Simulation summary

| Formula | Space group | Case | Method | Remark | Result | lab value |
|---|---|---|---|---|---|---|
| La3Au3Bi4 | I-43d | at 1 GPa | HSE | - | calculated smallest direct gap 0.815 eV | - |
| tetragonal SrTaNO₂ | P4mm | - | GGA-PBEsol | - | calculated smallest direct gap 1.003 eV | SrTaNO2 (perovskite, I4/mcm): optical gap 2.1 eV (powder, from absorption onset wavelength, diffuse reflectance) |
| Sr3PbTi2O9 | P-3m1 | - | MS-PBEl | - | calculated smallest direct gap 2.692 eV | - |
| 10H-zinc monosulfide | P6₃mc | shear strain of +2.25% between the [112̄0] and [11̄00] directions | mBJ | - | calculated smallest direct gap 3.707 eV | unstrained ZnS (β, zincblende, F-43m): band gap 3.84 eV |
| monoclinic HfGa₂F₈ | C2/m | - | DD-RSH-CAM | - | calculated smallest direct gap 7.692 eV | - |
| monoclinic hexasodium disilicate (Na₆Si₂O₇) | P2/c | at the lattice parameters of Ag₆Si₂O₇ | GW (G₀W₀@r2SCAN) | - | calculated smallest direct gap 6.061 eV | - |
| LaAlS3 | R-3c | - | HSE | - | calculated smallest direct gap 2.206 eV | - |
| C8H24Ga2N2 | P21/c | - | vdW-DF3-opt1 | - | calculated smallest direct gap 5.054 eV | - |
| cubic ZrO2 | Fm-3m | - | DD-r2SCANH | - | calculated smallest direct gap 5.858 eV | ZrO2 (monoclinic, P21/c): smallest direct gap 5.3 eV (electron energy loss spectroscopy) |
| tetragonal Sc₂OS₂ | P4/nmm | under biaxial strain of +3.6% in the (001) plane | HSEsol | - | calculated smallest direct gap 0.991 eV | - |
| cubic NbIrSi | F4̄3m | - | M06 | - | calculated smallest direct gap 2.461 eV | - |
| monoclinic sulfur(VI) oxide (SO₃) | P2₁/c | - | HSE06+D3(BJ) | - | calculated smallest direct gap 7.599 eV; median energy of the optical transitions 13.17 eV | - |
| C10HgMn2O10 | P-1 | +4.5% biaxial strain in the (010) plane, other dimensions held | RS-DDH | - | calculated smallest direct gap 5.121 eV | - |
| BeGeN2 | I-42d | - | LDA | - | calculated smallest direct gap 3.234 eV | BeGeN2 (Pmc21): band gap 4.9 eV (powder, diffuse reflectance) |
| rhombohedral CB₄Cl₆O | R3m | under an applied pressure of 1.5 GPa | evGW0@PBEsol | - | calculated smallest direct gap 6.969 eV | - |
| Lu3NbO7 | Pnma | - | HSE | - | calculated smallest direct gap 4.544 eV; shear modulus (Hill average) 83.01 GPa; Young's modulus (Hill average) 209.1 GPa; Poisson's ratio (Hill average) 0.259; longitudinal speed of sound in a polycrystal 5.438 km/s; transverse speed of sound in a polycrystal 3.100 km/s | Lu3NbO7 (alloy, Fm-3m): band gap 3.8 eV (absorption edge in optical transmission) |
| monoclinic LaInTeSe | Pm | - | MGGAC | - | calculated smallest direct gap 0.807 eV | - |
| monoclinic Ag₃Ga₂BiSe₆ | C2/m | - | HSE | doubtful | calculated smallest direct gap 0.877 eV | - |
| CaCdOS | P63mc | +0.5% uniaxial strain along [0001] | HSE | - | calculated smallest direct gap 2.806 eV | - |
| trigonal Mg₄S₂SeTe | P3m1 | - | GW (G₀W₀@PBE) | - | calculated smallest direct gap 2.786 eV | - |
| tetragonal dicalcium stannate (Ca₂SnO₄) | I4/mmm | - | LDA | - | calculated smallest direct gap 3.363 eV | Ca2SnO4 (Pbam): band gap 5.05 eV |
| tetragonal Na₂BaSiSe₄ | I4̄2m | - | r²SCAN | - | calculated smallest direct gap 2.667 eV | - |
| trigonal HfSn₄S₈Se₂ | P3m1 | - | evGW0@PBEsol | - | calculated smallest direct gap 2.087 eV | - |
| monoclinic CdClI | C2/m | - | HSE06+D3(BJ) | - | calculated smallest direct gap 3.678 eV; hole mass (harmonic mean over directions) 0.837 m_e | - |